RaBaSe₂ [R3̄m, rhombohedral]
functional: r2SCAN
volume per atom: 38.4 Å³ per atom

Pt₇Ni₂ [P3̄1m, trigonal], at 5 GPa
functional: HSE06
remark: doubtful
spin polarisation near the Fermi level: -5.11 %

RbMg₄P₂Sb [P4/mmm, tetragonal]
functional: PET-OMat-S (machine-learned potential)
GH: 10.05 GPa
Young's modulus (Voigt–Reuss–Hill average): 26.69 GPa
c11: 72.43 GPa
c12: 10.65 GPa
c13: 8.95 GPa
c33: 39.75 GPa

SrZnO₂ [R3̄m, rhombohedral], -2% biaxial strain in the (10-10) plane
functional: PBEsol
min. optical phonon freq. at Γ (imag. as negative): 117.7 cm⁻¹
average electronic part of the relative permittivity: 3.468
isotropically averaged refractive index n(λ → ∞): 1.862

ordered Cs₀.₅Rb₀.₅In₀.₅Ga₀.₅O₂ [I4̄, tetragonal]
functional: PBEsol
volume per atom: 18.4 Å³ per atom

LaNbO4 [Cmc21]
functional: B3LYP
computed min. direct gap: 5.039 eV
measured: LaNbO4 (monoclinic fergusonite, C2/c): band gap 4.35 eV (powder, UV-vis diffuse reflectance)

ordered MgSn₀.₇₅Ge₀.₂₅As₂ [P1, triclinic]
functional: AM05
remark: doubtful: it includes the strain energy of another functional's geometry
formation energy from the elements: -0.25 eV atom⁻¹

Rb₄HI₃ [Cmmm, orthorhombic]
functional: r2SCAN
crystallographic density Dx: 3.254 g/cm^3
mean NN distance: 3.477 Å
unit-cell edge length a: 10.17 Å
unit-cell edge length b: 14.31 Å
unit-cell edge length c: 5.072 Å
average nearest-neighbor distance around I (CN = 6): 3.653 Å

ordered ReSTe₀.₅Se₀.₅ [Imm2, orthorhombic]
functional: HSE06
remark: doubtful
computed E_gap: 0.46 eV

ZrAl₂Si [I4/mmm, tetragonal]
functional: PBEsol
DOS within ~0.2 eV of EF: 0.426 states/eV per atom
average Fermi velocity: 5.092 10⁵ m/s
GH: 81.16 GPa
Young's modulus (Voigt–Reuss–Hill average): 198.2 GPa
c11: 217.2 GPa
c12: 117.0 GPa

ZrTiAu [I4mm]
functional: r2SCAN
c-axis resistivity scaling figure of merit (ρ0λ): 26.19 10⁻¹⁶ Ω m²

TiCo₇ [Fm3̄m, cubic], on the lattice of TiRh7
functional: r2SCAN
remark: doubtful
net spin moment: 1.38 μB per atom

Co4Ni [Immm], +2.4% biaxial strain in the (100) plane, other dimensions held
functional: MS0
DOS within ~0.2 eV of EF: 0.633 states/eV per atom
spin polarisation near the Fermi level: -50.56 %
largest local magnetic moment (spin contribution): 1.781 μ_B

tetragonal scheelite BiVO4 [I41/a], +2% biaxial strain in the (001) plane, other dimensions held
functional: PBEsol
min. optical phonon freq. at Γ (imag. as negative): 32.57 cm⁻¹
average electronic part of the relative permittivity: 7.083
isotropically averaged refractive index n(λ → ∞): 2.661
optical anisotropy Δn (ne − no): -0.205
measured: unstrained BiVO4 (phase not stated): refractive index 2.45 (single crystal, at 670 nm, mean refractive index)

PtS₂ [P6₃mc, hexagonal], +1.6% biaxial strain in the (0001) plane, other dimensions held
functional: r²SCAN+D3(BJ)
mean NN distance: 2.399 Å
shortest center-to-vertex distance in the S coordination polyhedron: 2.398 Å
maximum first-shell bond length around sulfur: 2.400 Å

Ni₆GeAs [P4/mmm, tetragonal]
functional: r2SCAN
ab-plane electron-phonon resistivity at 300 K: 28.70 μΩ·cm
c-axis electron-phonon resistivity at 300 K: 41.42 μΩ·cm
electron-phonon coupling parameter: 0.235
electron mean free path at 300 K: 5.710 nm

ordered HfTa₀.₅Nb₀.₅C₂ [Pmm2, orthorhombic]
functional: PBEsol
remark: without LO-TO splitting
highest optical phonon frequency at Γ: 661 cm⁻¹

ordered Zn₀.₅Cd₀.₅SiAs₂ [I4̄, tetragonal]
functional: r2SCAN
hole effective mass mh* harmonically averaged over directions: 0.202 m₀

Mo5Nb3 [P4/mmm], on the lattice of Ta5Nb3
functional: PBEsol
bulk resistivity at room temperature: 6.0 μΩ·cm

hexagonal MnCoGe, +3% uniaxial strain along [11-20]
functional: HSE03
DOS within ~0.2 eV of EF: 0.378 states/eV per atom
spin polarisation near the Fermi level: -24.65 %
largest local magnetic moment (spin contribution): 3.986 μ_B
energy difference ΔE with respect to the unstrained lattice: 7.056 meV/atom
tension-positive uniaxial stress: 5.630 GPa
measured: MnCoGe (hexagonal Ni2In-type, P63/mmc): ordered moment 2.4 μB (for Mn, NMR)

Zr4NiPd [I422]
functional: PBEsol
formation energy from the elements: -0.41 eV atom⁻¹

KSbO₂ [C2/c, monoclinic]
functional: revPBE0
computed E_gap: 3.68 eV

TiCrMo [Imma, orthorhombic]
functional: MACE-MPA-0 (machine-learned potential)
volume per atom: 15.1 Å³ per atom

AgNi₂AlO₄ [I4̄2m, tetragonal], on the lattice of AgZn2AlO4
functional: rVV10
net spin moment: 0.50 μB per atom

Al₆P₃AsSb₂ [P3m1, trigonal], +1% uniaxial strain along [0001]
functional: r2SCAN
average lateral strain: -0.187 %

TiW₂Sb [P4₂/mmc, tetragonal]
functional: PBEsol
c33: 378.4 GPa
c44: 92.82 GPa
polycrystalline Poisson's ratio ν (Hill average): 0.290
longitudinal wave velocity of the polycrystalline aggregate: 5.202 km s⁻¹
transverse acoustic velocity vT in polycrystalline form: 2.830 km s⁻¹
Debye temperature from elastic constants: 369.8 K

TaZr₃C₄ [Pm3̄m, cubic]
functional: MACE-MPA-0 (machine-learned potential)
volume per atom: 12.6 Å³ per atom

ordered Cs₀.₂Rb₀.₂Li₀.₆Br [Cm, monoclinic]
functional: HSE06
computed E_gap: 5.55 eV

double perovskite LiLa₂NbO₆, +0.5% biaxial strain in the (001) plane
functional: r2SCAN
volume per atom: 13.0 Å³ per atom

MgTiZr₂C [P4/mmm, tetragonal]
functional: r2SCAN
volume per atom: 18.0 Å³ per atom

SrAgIn [Imm2, orthorhombic]
functional: HSE06
remark: without LO-TO splitting
highest optical phonon frequency at Γ: 132 cm⁻¹

Pb4AsI5 [C2/m]
functional: PET-OMat-S (machine-learned potential)
volume per atom: 41.9 Å³ per atom